Crystal, Space group, System, Functional, Remark, Result, measured
lead telluride, Fm-3m, -, HSE06, -, calculated E_gap 0.97 eV, band gap 0.31 eV (direct)
C2N3Ta5, R-3m, -, PET-OMat-S (machine-learned potential), -, enthalpy of formation -0.83 eV per atom, -
S4VW, Cm, -, optB88-vdW, -, electronic DOS in a window of about ±0.2 eV centered on the Fermi energy 0.484 states/eV per atom, -
WC-type molybdenum phosphide, -, +1% biaxial strain in the (10-10) plane, PBE, -, atomic volume 14.7 Å3/atom, unstrained MoP (P-6m2): volume 14.35 Å³/atom (diffraction)
BaSc2ZrO6, R32, -, PBE+U+D3(BJ)-ATM, without LO-TO splitting, highest-frequency Γ mode without LO–TO splitting 716 cm^-1, -
GaInSb2, Pm, -, PBEsol, -, ρ 5.629 g/cm³; mean NN distance 2.706 angstrom, -
Br2ClIIn2Tl2, P4mm, -, LDA, -, enthalpy of formation -0.83 eV per atom, -
Pt3Sn2Zn3, Pm, +2.4% shear strain between [010] and [100], PBEsol, -, mean NN distance 2.619 angstrom; minimum distance from Pt to its nearest neighbors 2.539 angstrom; d_max from Pt to its first coordination shell 3.224 angstrom, -
Hf3Se8Zr, Amm2, -0.5% biaxial strain in the (001) plane, HSE06@PBE, -, calculated E_gap 0.94 eV, -
O8Ti2VW, C222, +1.2% uniaxial strain along [010], SevenNet-0 (machine-learned potential), doubtful: it relaxed to a cell whose proportions differ from the given one's by over 8%, "elastic strain energy 0.511 meV/atom; σ (uniaxial, tension positive) 1.120 GPa", -
PbSi5C6, P3m1, "+1.6% biaxial strain in the (10-10) plane, other dimensions held", PBEsol, -, elastic strain energy 8.410 meV/atom; direction-averaged in-plane stress σ_ip (positive for tension) 7.422 GPa, -
MoSe8W2Zr, P-6m2, -, PBE+D3(BJ), -, ρ 7.884 g/cm³; mean NN distance 2.572 angstrom; a-axis lattice constant 3.366 angstrom; length of lattice vector c 25.47 angstrom; Zr-site bond length averaged over the 6 nearest neighbours 2.639 angstrom, -
WMoS2Se2, Pm, -3% biaxial strain in the (001) plane, r2SCAN+D3(BJ), -, a-axis lattice constant 5.440 angstrom; lattice constant b 3.140 angstrom; length of lattice vector c 6.688 angstrom; ρ 7.579 g/cm³; mean NN distance 2.425 angstrom; minimum distance from W to its nearest neighbors 2.382 angstrom, -
C2Ge2HfSi3, P3m1, -, rev-vdW-DF2, -, atomic volume 15.5 Å3/atom, -
Zn3WN4, Pmn21, -2.4% biaxial strain in the (100) plane, PBEsol, -, "calculated direct gap E_g,dir 2.808 eV", -
Se2Sn3, P21/m, -, PBEsol, -, electronic DOS in a window of about ±0.2 eV centered on the Fermi energy 0.235 states/eV per atom, -
FeTe2, P-3m1, -, rev-vdW-DF2, not the ground state, ρ 7.545 g/cm³; mean NN distance 2.572 angstrom; a-axis lattice constant 3.714 angstrom; length of lattice vector c 5.730 angstrom; Fe-site bond length averaged over the 6 nearest neighbours 2.572 angstrom, FeTe2 (Pnnm): density 8.094 g/cm³ (300 K)
CrHf2N6Ti3, P-6, -, PBE, -, calculated E_gap 0.00 eV, -
Ni3Ga2Sn2, Cm, -, MACE-MPA-0 (machine-learned potential), -, enthalpy of formation -0.25 eV per atom, -
N2NbTa, P-6m2, "+3.6% biaxial strain in the (10-10) plane, other dimensions held", revTPSS, -, electronic DOS in a window of about ±0.2 eV centered on the Fermi energy 0.188 states/eV per atom; average Fermi velocity 3.941 10⁵ m/s, -
cadmium sulfate, Cmcm, -, PBEsol, -, atomic volume 12.2 Å3/atom, CdSO4 (Pmn21): volume 12.12 Å³/atom (diffraction)
indium monoselenide, Pnnm, -, PBEsol, -, Hill shear modulus 19.54 GPa; modulus of elasticity (Hill average) 49.04 GPa; maximum zone-centre phonon frequency ω_max of the modelled cell 223.6 cm^-1; VRH Poisson's ratio 0.255; v_L (polycrystal) 3.068 km/s; shear sound speed (polycrystalline) 1.759 km/s, -
In3P2As, Pmm2, -1% biaxial strain in the (001) plane, r2SCAN, -, a-axis lattice constant 4.183 angstrom; lattice constant b 12.55 angstrom; length of lattice vector c 6.029 angstrom; ρ 5.051 g/cm³; mean NN distance 2.565 angstrom; minimum distance from As to its nearest neighbors 2.615 angstrom, -
Cd2PSbSr, P3m1, -, PBE, doubtful: it includes the strain energy of another functional's geometry, enthalpy of formation -0.52 eV per atom, -